DFT results

GW (G0W0@PBEsol) run on w-boron nitride (#186) finished: theoretical minimum direct band gap = 10.24 eV [measured: BN (hexagonal (h-BN), P63/mmc): smallest direct gap 6.4 eV (film, 300 K, photocurrent spectroscopy)]
GGA-PBEsol run on monoclinic Zn2SbAsO7 (#12) finished: electron band mass = 0.26 m_e
PBE+U run on monoclinic NiCa2B2O6 (#14) finished: formation energy from the elements = -2.87 eV/atom
r2SCAN meta-GGA run on tetragonal GeSiO4 (#82), (001) in-plane biaxial strain of +1.5% finished: energy relative to the unstrained structure = 0.285 meV atom⁻¹, average in-plane normal stress (+ tensile, − compressive) = 0.598 GPa
GW (G0W0@LDA) run on cassiterite (stannic oxide) finished: theoretical VBM–CBM gap = 2.73 eV [measured: band gap 3.7 eV (rutile)]
rev-vdW-DF2 run on trigonal W2SSe3 (#156), (0001) in-plane biaxial strain of -1.2% finished: theoretical VBM–CBM gap = 0.92 eV
r2SCAN meta-GGA run on monoclinic AlGa2Sb3 (#12), (001) in-plane biaxial strain of +1% finished: longest Sb–X distance (X = first-shell neighbor) = 3.201 Å, (001) out-of-plane strain = -0.673 %
SevenNet-l3i5 (machine-learned potential) run on monoclinic MgSr2B2O6 (#12) finished: cell volume per atom = 11.7 Å3/atom [measured: volume 11.35 Å³/atom (113 K, diffraction)]
r2SCAN meta-GGA run on tetragonal Al2Ti3Y3C2 (#99), (100) plane strained biaxially by +4.5%, remaining dimensions unchanged finished: N(E) within ~0.2 eV of EF = 0.784 states/eV per atom
MACE-MPA-0 (machine-learned potential) run on tetragonal NbTaLi2O6 (#123) (remark: without LO-TO splitting) finished: highest optical phonon frequency at Γ = 895 cm^-1
r2SCAN meta-GGA run on rhombohedral MoTaCSi (#160), (0001) plane strained biaxially by +1.6%, remaining dimensions unchanged finished: N(E) within ~0.2 eV of EF = 0.779 states/eV per atom, average vF = 3.799 10⁵ m/s, energy relative to the unstrained structure = 8.897 meV atom⁻¹, average in-plane normal stress (+ tensile, − compressive) = 6.398 GPa
optB88-vdW run on trigonal MoWS2Se2 (#156), (0001) in-plane biaxial strain of +1% finished: mh* (harmonic average over directions) = 0.711 m_e
MACE-MPA-0+D3(BJ) (machine-learned potential) run on Si2GeO6 (C2) finished: cell volume per atom = 13.0 Å3/atom
GGA-PBE run on wurtzite InN (P63mc) (remark: doubtful) finished: GH = 51.94 GPa, Young's modulus (Voigt–Reuss–Hill average) = 136.3 GPa, elastic stiffness c11 = 197.8 GPa, elastic stiffness c12 = 93.91 GPa, elastic stiffness c13 = 75.68 GPa, elastic stiffness c33 = 204.8 GPa [measured: C12 104 GPa (298 K); InN (P63mc): C11 225 GPa (film, grazing-incidence inelastic x-ray scattering), C13 108 GPa (film, grazing-incidence inelastic x-ray scattering), C33 265 GPa (film, grazing-incidence inelastic x-ray scattering)]
GGA-PBEsol run on orthorhombic Nb3TaAs2P2 (#25), (001) plane strained biaxially by -3.6%, remaining dimensions unchanged finished: energy relative to the unstrained structure = 71.97 meV atom⁻¹, average in-plane normal stress (+ tensile, − compressive) = -20.88 GPa
MACE-MPA-0+D3(BJ) (machine-learned potential) run on monoclinic scandium aluminate (#12) finished: cell volume per atom = 10.4 Å3/atom [measured: ScAlO3 (Pnma): volume 9.30 Å³/atom (293 K, diffraction)]
GGA-PBEsol run on rhombohedral GaInPAs (#160), (0001) in-plane biaxial strain of -1% finished: energy relative to the unstrained structure = 2.161 meV atom⁻¹, average in-plane normal stress (+ tensile, − compressive) = -1.403 GPa
B3PW91 run on hexagonal indium monosulfide (#187), (0001) in-plane biaxial strain of -1.5% finished: theoretical minimum direct band gap = 2.173 eV [measured: unstrained InS (orthorhombic, Pnnm): smallest direct gap 2.58 eV (single crystal, 10 K, optical absorption)]
GGA-PBEsol run on cubic OsCdSr2O6 (#225) finished: theoretical VBM–CBM gap = 0.00 eV
GGA-PBE run on strontiofluorite (strontium fluoride) finished: softest optical mode frequency at q = 0 (negative if unstable) = 195.5 cm^-1
GGA-PBEsol run on trigonal ZnMgO2 (#156) finished: softest optical mode frequency at q = 0 (negative if unstable) = 131.1 cm^-1
r²SCAN+D3(BJ) run on Sn3GeS4Se4 (P-3m1) finished: mh* (harmonic average over directions) = 0.530 m_e
PET-OMAD-S+D3(BJ) (machine-learned potential) run on monoclinic Ta2ZrMgO8 (#8), (001) plane strained biaxially by +3%, remaining dimensions unchanged finished: energy relative to the unstrained structure = 20.44 meV atom⁻¹, average in-plane normal stress (+ tensile, − compressive) = 8.793 GPa
GGA-PBE run on hexagonal hafnium mononitride (#194) finished: D_calc = 13.06 g/cm^3, average nearest-neighbor distance = 2.310 Å, a-axis lattice constant = 3.152 Å, Hf-site bond length averaged over the 6 nearest neighbours = 2.310 Å [measured: HfN (Fm-3m): density 14 g/cm³]
r2SCAN meta-GGA run on monoclinic AlInO3 (#8), under uniaxial strain of -0.75% in the [001] direction finished: electron band mass = 0.29 m_e
PBE+D3(BJ) run on trigonal Al2SeS (#156), (0001) in-plane biaxial strain of +0.8% finished: (0001) out-of-plane strain = -0.447 %
GGA-PBE run on monoclinic Ni2Pd2GeSi3 (#6) (remark: doubtful: it includes the strain energy of another functional's geometry) finished: formation energy from the elements = -0.42 eV/atom
GGA-PBE run on orthorhombic Zr4Fe4Ge7 (#69) finished: maximum atom-resolved spin moment = 1.440 Bohr magnetons
GGA-PBE run on tetragonal Ga2AsBi (#115), (110) in-plane biaxial strain of -0.75% finished: softest optical mode frequency at q = 0 (negative if unstable) = 46.60 cm^-1
rev-vdW-DF2 run on CdI2-type palladium ditelluride finished: D_calc = 8.104 g/cm^3, average nearest-neighbor distance = 2.726 Å, a-axis lattice constant = 4.073 Å, c = 5.157 Å, Pd-site bond length averaged over the 6 nearest neighbours = 2.726 Å [measured: density 8.3 g/cm³ (Cd(OH)2 (C6) type, single crystal, X-ray density), a = 4.03, c = 5.12 Å]
WC run on cubic europium(II) telluride (#225) finished: maximum atom-resolved spin moment = 7.031 Bohr magnetons [measured: ordered moment 6.94 μB (NaCl type, for Eu, extrapolated to 0 K)]
r2SCAN meta-GGA run on MgHgZn2S4 (P3m1), P3m1 order with 10% unlike pairs finished: D_calc = 4.599 g/cm^3, average nearest-neighbor distance = 2.390 Å, a-axis lattice constant = 3.932 Å, c = 26.10 Å